Simulation summary

Task: estimate the r2SCAN result for Ag2 F1 Ni1 O2 (P-3m1).
Answer: net spin moment 0.17 Bohr magnetons per atom

Q: What does GW (G₀W₀@PBE) give for Hf1 S4 Sn1 (P-3m1) (ε_biax = +0.8% in the (0001) plane)?
A: The computed direct band gap is 2.546 eV.

Q: What does LDA give for B2 GdCu?
A: The net spin moment is 3.54 Bohr magnetons per atom.

Experiment gives Mo (Im-3m) a volume of 15.59 Å³/atom (diffraction).
Q: What does MACE-MPA-0 (machine-learned potential) give for ω-Mo?
A: The mean atomic volume is 16.3 Å^3/atom.

Q: What does r2SCAN give for Cs2 K4 Mn2 O7 (Pc)?
A: The highest spin moment of any atom is 2.610 μ_B.

Q: What does PBEsol give for Nb3 O8 V1 (Cmmm)?
A: The enthalpy of formation is -2.64 eV atom⁻¹.

In experiments on LiInSn (F-43m), the volume is 24.80 Å³/atom (diffraction).
Task: estimate the PET-MAD-S 1.6 (machine-learned potential) result for half-Heusler LiInSn.
Answer: mean atomic volume 24.9 Å^3/atom

Q: What does PBE give for Ga1 Sb2 (Pa-3) (remark: without LO-TO splitting)?
A: The maximum zone-center phonon frequency (no LO-TO splitting) is 150 cm-1.

Q: What does PBEsol give for C3 Ge2 Hf1 Si4 (I-4m2)?
A: The cell length a is 3.386 Å, the length of lattice vector c is 26.01 Å, the theoretical density is 5.257 g/cm^3, the nearest-neighbor distance averaged over all atoms is 2.036 Å, the shortest Si–neighbor distance in the first coordination shell is 1.903 Å and the largest Si–ligand distance in the first coordination shell is 1.964 Å.

Q: What does MACE-MPA-0 (machine-learned potential) give for NbReGe2Si2 (Cm) (-0.5% biaxial strain in the (001) plane)?
A: The mean atomic volume is 14.4 Å^3/atom.

Task: estimate the MACE-MPA-0 (machine-learned potential) result for ordered InP₀.₂As₀.₈ (Cm).
Answer: mean atomic volume 29.0 Å^3/atom

Task: estimate the rigid-ion Morse (force field) result for Cr2 Mg1 O4 (I4₁/amd) (remark: doubtful).
Answer: shear modulus (VRH average) 72.00 GPa, polycrystalline Young's modulus (Hill) 190.9 GPa, polycrystalline Poisson's ratio ν (Hill average) 0.326, polycrystalline longitudinal elastic wave velocity v_l 8.027 km s⁻¹, speed of sound (shear waves, polycrystal) 4.081 km s⁻¹ and Debye characteristic temperature from elastic data 620.8 K

Q: What does LDA give for C1 Ge1 Sn2 (P-4m2) (at 4 GPa)?
A: The mean atomic volume is 20.6 Å^3/atom.

Q: What does PBE give for Ba1 O5 Zr2 (C2/m)?
A: The computed direct band gap is 3.397 eV.

When Ge1 O4 Zr1 (I41/a) is measured, the bulk modulus is 238 GPa.
Task: estimate the PBEsol result for Ge1 O4 Zr1 (R-3m).
Answer: B_0 220 GPa

Task: estimate the PBEsol result for GeC (Cm) (-1.2% uniaxial strain along [010]).
Answer: mean atomic volume 12.2 Å^3/atom